orthorhombic Ca₃SiO (Imma), -2% uniaxial strain along [100] by GGA-PBEsol => volume 20.1 Å³ per atom; vs measured: unstrained Ca3SiO (Pnma): volume 20.98 Å³/atom (diffraction)
tetragonal CaFePtSi₂ (I-4m2) by PET-OMat-S (machine-learned potential) => volume 16.3 Å³ per atom
Pd2CuGa (P4/mmm) by LDA => volume 13.2 Å³ per atom
Cd3Zn2Te5 (Cm), -0.8% biaxial strain in the (100) plane by bond-order (force field) => volume 30.9 Å³ per atom
orthorhombic GeSeTe (I2₁2₁2₁) by GGA-PBEsol (remark: doubtful: it relaxed to a cell whose proportions differ from the given one's by over 8%) => volume 29.8 Å³ per atom
cubic PbTi₂HfO₆ (Fm-3m), at 8 GPa by r²SCAN => volume 11.3 Å³ per atom
cubic Ca₆In₂O (Fm-3m), +2% biaxial strain in the (110) plane by GGA-PBEsol => volume 27.4 Å³ per atom
orthorhombic IrCuC₄ (Cmmm) by HSE => volume 10.7 Å³ per atom